First-principles data

crystal	space group	case	functional	remark	result	observed
OSc6Y2	Fm-3m, #225	point defect Ti_Y, 1 in 8	DFT (LDA)	-	density of states within about 0.4 eV of the Fermi level 1.482 states/eV per atom	-
Al6NiZn2	P31m, #157	neutral point defect Ni_Al (4-fold site), 27-atom cell	hybrid DFT (HSE06)	-	density of states within about 0.4 eV of the Fermi level 0.309 states/eV per atom	-
TiPt6Sn	P4/mmm	-	DFT (r2SCAN)	-	lattice constant a 3.967 Å; lattice constant c 7.981 Å	-
AgInTe2 (silver indium ditelluride)	I-42d, #122	point defect Ge_In, 12.5% Ge	hybrid DFT (HSE06)	-	calculated widest gap near the Fermi level 0.354 eV; calculated gap between filled and empty levels 0.000 eV	undoped AgInTe2 (chalcopyrite, I-42d): band gap = 0.95 eV (thermal gap at 0 K)
PdSi2Zr2	Immm, #71	-	DFT (r2SCAN)	-	formation energy -0.98 eV per atom	-
O4Sr5	I4/m, #87	point defect Ba_Sr (5-fold site), 1 in 20	hybrid DFT (HSE06)	doubtful: it includes the strain energy of another functional's geometry	substitution energy 0.49 eV	-
CoSb2O6 (cobalt(II) antimonate)	P-31m, #162	-	DFT (r2SCAN)	not the ground state	lattice constant a 5.189 Å; lattice constant c 4.454 Å; density 6.370 g/cm³; mean distance to the nearest neighbour 2.012 Å; shortest distance between two atoms 1.994 Å	a = 5.132, c = 4.552 Å (powder XRD)
As4Ga7P3	Imm2, #44	point defect Ge_Ga (site 4 of 7), 1 in 14	PET-OMat-S (machine-learned potential)	-	substitution energy 1.18 eV	-
IrLa2Pt3Si4	P-4m2, #115	point defect Pd_Pt (4-fold site), 1 in 12	DFT (r2SCAN)	-	density of states within about 0.4 eV of the Fermi level 0.456 states/eV per atom	-
Fe3N2(001) surface	Pnma, #62	5.5 Å film	DFT (PBEsol)	-	surface energy 2.16 J/m²	-
Pt2Si2TiZr	Pmc21, #26	point defect Ni_Pt (next to 2 Pt, 4 Si, 4 Ti and 2 Zr), 1 in 8	DFT (r2SCAN)	doubtful: the average over energy may be far from the value at the Fermi level itself, and can even change the other way	density of states within about 0.4 eV of the Fermi level 0.342 states/eV per atom	-
IrZr3	C2, #5	point defect Co_Ir, 1 in 8	DFT (PBEsol)	-	substitution energy 1.38 eV	-